Simulation summary

When Sr2WO4 [I4/mmm] is calculated with DFT-PBEsol, the cell volume per atom is 14 A^3/atom.
When a 2D sheet of ordered Zr0.5Ti0.5PCl is calculated with DFT-PBE, the a-axis length is 3.595 Å, the lattice parameter b is 5.056 Å, the mean nearest-neighbour distance is 2.516 Å, the thickness between the outermost atoms is 5.415 Å, the shortest Ti nearest-neighbour distance is 2.479 Å and the maximum first-shell bond length around titanium is 2.528 Å.
We ran DFT-PBE on Ta5Ge3 [I4/mcm] (+0.75% biaxial strain in the (001) plane) and found that its cell volume per atom is 17 A^3/atom.
We ran MS2 on HfCoIr2Si4 [Pm] and found that its near-Fermi-level density of states (DOS, window half-width ≈ 0.2 eV) is 0.347 states/eV per atom.
We ran DFT (LDA) on ordered Mg0.5Cd0.5PbO2 [P4mm] (at a pressure of 6 GPa) (remark: doubtful: the cell isn't fully relaxed) and found that its cell volume per atom is 15 A^3/atom.
When PbZnO2 [P4/nmm] (+1% biaxial strain in the (001) plane) is calculated with DFT (r2SCAN), the calculated minimum vertical band gap is 1.522 eV.
We ran DFT-PBEsol on hexagonal dilithium peroxide [P63/mmc] and found that its calculated minimum vertical band gap is 2.124 eV. When it is measured, the optical gap is 3.0 eV (powder, 295 K, UV/Vis diffuse reflectance).
We ran PBE+D3(BJ) on SnSSe [P63mc] (+1.6% isotropic strain within the (0001) plane) and found that its ε_⊥ (normal to the (0001) plane) is -1.565 %.
When In4PAs2Sb [P3m1] is calculated with DFT (r2SCAN), the lowest q = 0 optical phonon frequency ν_opt (minus sign if imaginary) is 31.34 cm⁻¹.
When Si7C [Amm2] (under biaxial strain of -3.6% in the (001) plane, other dimensions fixed) is calculated with DFT (LDA), the near-Fermi-level density of states (DOS, window half-width ≈ 0.2 eV) is 0.120 states/eV per atom.
We ran DFT-PBE on Fe3Si [Fm-3m] and found that its enthalpy of formation is -0.3 eV per atom. Experimentally, Fe3Si (Fm-3m) has a formation enthalpy of -93.8 kJ/mol (298 K).
When PtAgCu [Imm2] (at 3 GPa) is calculated with DFT-PBEsol, the near-Fermi-level density of states (DOS, window half-width ≈ 0.2 eV) is 0.388 states/eV per atom and the mean Fermi speed is 7.009 10⁵ m/s.
When TaPt3 [Pm-3m] is calculated with DFT (LDA), the near-Fermi-level density of states (DOS, window half-width ≈ 0.2 eV) is 1.245 states/eV per atom, the mean Fermi speed is 2.624 10⁵ m/s, the modulus of rigidity (Hill average) is 85.43 GPa, the Young's modulus (Voigt–Reuss–Hill average) is 234.5 GPa, the elastic stiffness coefficient c11 is 422.0 GPa and the elastic stiffness coefficient c12 is 248.5 GPa.
When ordered AlTe0.25Se0.25S0.5 [P3m1] is calculated with LAK, the calculated bandgap energy is 0.9 eV.
We ran DFT-PBEsol on MnZnTe2 [P-4m2] and found that its a-axis length is 4.281 Å, its unit cell dimension c is 6.190 Å, its D_calc is 5.497 g/cm³ and its mean nearest-neighbour distance is 2.636 Å.
When PbFCl-type zirconium oxide sulfide (-3.6% isotropic strain within the (110) plane) is calculated with DFT (r2SCAN), the cell volume per atom is 13 A^3/atom. In experiments on unstrained ZrOS (P213), the volume is 15.40 Å³/atom (diffraction).
We ran DFT-PBEsol on ordered Hf0.75Zr0.25O2 [Amm2] (uniaxial strain ∥ [100]: +0.8%) and found that its electron effective mass is 0.82 m₀.
We ran PBE+D3 on GaBP2 [R3m] and found that its cell volume per atom is 16 A^3/atom.
We ran DFT (r2SCAN) on ordered Mg0.2Zn0.8O [I-4m2] (uniaxial strain ∥ [001]: -2.25%) and found that its cell volume per atom is 12 A^3/atom.
We ran DFT (r2SCAN) on NaNiRhF6 [P42nm] and found that its calculated gap between occupied and unoccupied bands at the sampled k-points (may overestimate the band gap, reported as 0 below 0.1 eV) is 1.88 eV.
We ran DFT-PBE on Ti4CN3 [Cmmm] (uniaxial strain ∥ [001]: +0.8%) and found that its near-Fermi-level density of states (DOS, window half-width ≈ 0.2 eV) is 0.381 states/eV per atom, its E(ε) − E(0) is 0.835 meV/atom and its tension-positive uniaxial stress is 3.582 GPa.
When Ag2AuSn [F-43m] is calculated with PET-MAD-S 1.6 (machine-learned potential), the elastic stiffness coefficient c11 is 68.01 GPa, the elastic stiffness coefficient c12 is 88.95 GPa and the elastic stiffness coefficient c44 is 27.19 GPa.
When NbTi3Si2Ge2 [Pmmm] (uniaxial strain ∥ [001]: +2%) is calculated with PET-OMAD-S (machine-learned potential), the E(ε) − E(0) is 2.803 meV/atom and the tension-positive uniaxial stress is 2.979 GPa.
We ran DFT-PBEsol on Re2SeTe3 [P3m1] and found that its near-Fermi-level density of states (DOS, window half-width ≈ 0.2 eV) is 0.907 states/eV per atom, its spin polarisation of the electronic states near the Fermi level is 15.72 % and its max. atomic spin moment m_s is 0.542 μB.